Calculated properties

## tetragonal PbSi3 (P-4m2, No. 115)
r2SCAN meta-GGA results
formation energy: 0.29 eV per atom

## Tb6CoBi2 (P-62m)
r2SCAN meta-GGA results
formation energy: -0.55 eV per atom

## 1T-MoS2
rev-vdW-DF2 results
formation energy: -0.69 eV per atom
experimental value: MoS2 (2H, P63/mmc): formation enthalpy -276.14 kJ/mol (298 K)

## PbSc8Si7O28 (Cm), no spin
r²SCAN0 results
formation energy: -3.33 eV per atom

## β-SrCN2 (R-3m)
r²SCAN+rVV10 results
formation energy: -1.01 eV per atom
experimental value: SrCN2 (phase not stated): formation enthalpy -72.5 kcal/mol (298 K)

## tetragonal V4Ga2N (I41/amd, No. 141)
r²SCAN+rVV10 results
formation energy: -0.60 eV per atom

## CuIn2AsTe2 (I-4m2)
r2SCAN meta-GGA results
formation energy: -0.38 eV per atom

## CaAlSiN3 (P21)
HSE06 hybrid DFT results
formation energy: -1.39 eV per atom

## tetragonal Ba4SnSb4 (P42/nmc, No. 137)
r²SCAN+rVV10 results
formation energy: -1.08 eV per atom

## tetragonal HfMoAl6 (P4/mmm, No. 123)
r2SCAN meta-GGA results
formation energy: -0.38 eV per atom

## orthorhombic Ca3Al2Ge3 (Pnma, No. 62)
r2SCAN meta-GGA results
formation energy: -0.63 eV per atom

## tetragonal Cr4Re (I4/m, No. 87)
r2SCAN meta-GGA results
formation energy: 0.07 eV per atom

## triclinic Ag16Sn7TaTe8S16 (P1, No. 1)
r²SCAN+rVV10 results
formation energy: -0.25 eV per atom

## monoclinic Hf12Sn3TcO32 (C2, No. 5)
r2SCAN meta-GGA results
formation energy: -3.27 eV per atom

## BaCdSe2 (Pnma)
r²SCAN+rVV10 results
formation energy: -1.56 eV per atom

## monoclinic Mg8FeIn7F40 (C2, No. 5)
r2SCAN meta-GGA results
formation energy: -3.21 eV per atom

## rhombohedral Rb2Sn(SeO4)2 (R-3m, No. 166)
r2SCAN meta-GGA results
formation energy: -1.26 eV per atom

## orthorhombic SrMg5Si2 (Immm, No. 71)
r²SCAN+rVV10 results
formation energy: -0.23 eV per atom

## tetragonal ordered Ba0.5Ca0.5S (P4/mmm, No. 123)
r2SCAN meta-GGA results
formation energy: -2.31 eV per atom

## triclinic Nb8O12F (P-1, No. 2), no spin
r2SCAN meta-GGA results
formation energy: -2.53 eV per atom

## rhombohedral Ti4V7WO28 (R3, No. 146)
r2SCAN meta-GGA results
formation energy: -2.72 eV per atom

## orthorhombic YIrGe (Pnma, No. 62)
r²SCAN+rVV10 results
formation energy: -1.02 eV per atom

## AlSbO3 (R-3)
r²SCAN+rVV10 results
formation energy: -2.41 eV per atom

## monoclinic Sr7CdTi12O32 (Cm, No. 8)
HSE06 hybrid DFT results
formation energy: -3.15 eV per atom

## spinel ZnCr2S4 (Fd-3m, No. 227)
r2SCAN meta-GGA results
formation energy: -1.07 eV per atom

## orthorhombic BaZnF4 (Cmc21, No. 36)
r²SCAN+rVV10 results
formation energy: -3.45 eV per atom

## orthorhombic La3Rh4Ge4 (Immm, No. 71)
r2SCAN meta-GGA results
formation energy: -1.00 eV per atom

## rhombohedral Sc3Ni2 (R-3, No. 148)
r2SCAN meta-GGA results
formation energy: -0.35 eV per atom

## Ba8Sr8Ti15GeO48 (I4mm)
r²SCANh results
formation energy: -3.39 eV per atom

## monoclinic SrLaMgSbO6 (P21, No. 4)
r2SCAN meta-GGA results
formation energy: -2.87 eV per atom

## tetragonal V2Ga5 (P4/mbm, No. 127)
r2SCAN meta-GGA results
formation energy: -0.30 eV per atom
experimental value: formation enthalpy -116 kJ/mol (powder, 298 K, direct synthesis calorimetry)

## Mg2MnWO6 (P-1)
r²SCAN+U results
formation energy: -2.54 eV per atom